Computed values

| formula | symmetry | case | theory | remark | result | observed |
|---|---|---|---|---|---|---|
| In4 Li5 | P-3m1, #164 | +0.8% uniaxial strain along [11-20] | PBEsol | - | N(E) within ~0.2 eV of E_F 0.167 states/eV per atom; strain energy per atom 0.176 meV atom⁻¹; axial stress under uniaxial loading (tensile positive) 0.509 GPa | - |
| TaNbP2 | Pmm2 | - | LDA | - | enthalpy of formation -1.07 eV atom⁻¹ | - |
| ordered Mg0.5Hg0.5Se0.75Te0.25 | Cm, #8 | - | GLLB-SC | - | average electron effective mass 0.13 m_e | - |
| CsCl-type RbI | - | -1% biaxial strain in the (001) plane | RPBE | without LO-TO splitting | highest phonon wavenumber at q = 0 (without LO–TO splitting) 40 1/cm | RbI (Fm-3m): highest zone-centre phonon 76 cm⁻¹ (film, far-infrared transmission) |
| wurtzite AlP | P63mc | +2.25% shear strain between [11-20] and [0001] | PBEsol | - | static k value 10.7 | unstrained AlP (zincblende, F-43m): static permittivity 9.8 |
| As1 B3 Ga3 N5 | P3m1, #156 | - | rev-vdW-DF2 | - | lattice constant a 2.814 Å; c lattice constant 17.75 Å; ρ_calc 5.273 g/cm^3; average nearest-neighbor distance 1.750 Å | - |
| ordered GaP0.75As0.25 | Amm2, #38 | +1.5% uniaxial strain along [100] | PBEsol | - | atomic volume 20.9 Å³ per atom | - |
| Ag1 Cu2 In2 Ni3 | Pmm2, #25 | - | PET-OMat-S (machine-learned potential) | - | enthalpy of formation 0.00 eV atom⁻¹ | - |
| ordered Mg0.75Zn0.25O | P4/mmm, #123 | - | SevenNet-l3i5 (machine-learned potential) | - | K_0 148 GPa | - |
| LiAsO2 | P4mm | - | GW (G0W0 from PBE) | - | calculated band gap E_g 2.09 eV | - |
| Ge2SSe | R-3m | - | optB88-vdW | doubtful: the gap is so narrow that the bands may be inverted | average electron effective mass 0.11 m_e | - |
| Ce1 Cu2 La1 Sn2 | P-6m2, #187 | - | PBEsol | - | largest atomic spin magnetic moment 0.596 μB | - |